Simulation summary

Li3BrICl [Cc], under biaxial strain of -1.5% in the (100) plane | r²SCANh | calculated energy band gap 5.7 eV
orthorhombic BaSi2 [Pnma], -2% uniaxial strain along [010] | HSE06 | calculated energy band gap 1.4 eV [experimental value: unstrained BaSi2 (orthorhombic, BaSi2 type, Pnma): band gap = 1.3 eV (300 K, indirect; one of two listed values)]
GaAlAsSb [Cc] | LAK | calculated energy band gap 1.5 eV
B2 PdMn [Pm-3m], under biaxial strain of +2.4% in the (001) plane | r2SCAN (remark: not the ground state) | calculated energy band gap 0.0 eV [experimental value: unstrained PdMn (P4/mmm): band gap = 0 eV (metallic, no gap)]
2H-tin(IV) sulfide [P-3m1], ε_biax = -4.5% in the (0001) plane, all other strains zero | HSE06+D3(BJ) | calculated energy band gap 2.2 eV [experimental value: SnS2 (P-3m1): band gap = 2.1 eV (n-type)]
ordered Rb0.8Cs0.2H [R-3m] | HSE06 | calculated energy band gap 3.6 eV
ordered Zn0.75Cd0.25S [P63mc] | HSE06 | calculated energy band gap 3.0 eV [experimental value: Zn0.75Cd0.25S (alloy, P63mc): band gap = 3.2 eV (film, optical absorption)]
t-lanthanum orthovanadate | SCAN | calculated energy band gap 3.4 eV [experimental value: LaVO4 (monoclinic monazite, P21/c): band gap = 3.5 eV (powder)]
Mo2TiSi2C5 [P3m1] | PBEsol | calculated energy band gap 0.0 eV
Pt3Au2 intermetallic [P-3m1], under biaxial strain of +3% in the (11-20) plane | HSE06 | calculated energy band gap 0.0 eV
NbFr2SeCl5 [I4mm], +3% strain along [001], no Poisson relaxation | HSE06 | calculated energy band gap 2.7 eV
copper indium aluminum telluride CuIn4AlTe8 [P-42m] | HSE06 | calculated energy band gap 1.2 eV